Simulation summary

- Cu2Cd5 in P6_3/mmc, +0.75% uniaxial strain along [0001]: DFT-PBE near-Fermi-level density of states (DOS, window half-width ≈ 0.4 eV) 0.259 states/eV per atom
- tetragonal LaOBiS2, +1.5% uniaxial strain along [110]: PET-MAD-S 1.6+D3(BJ) (machine-learned potential) volume per atom 22.6 A^3/atom
- B2 AlRu in Pm-3m: vdW-DF-cx ΔHf -0.61 eV atom⁻¹ [experimental value: formation enthalpy = -124 kJ/mol, or -0.643 eV per atom (give or take 0.017, by direct synthesis calorimetry)]
- ZrSiS in P4/nmm, +1.6% uniaxial strain along [100]: AM05 softest optical mode frequency at q = 0 (negative if unstable) 129.7 cm-1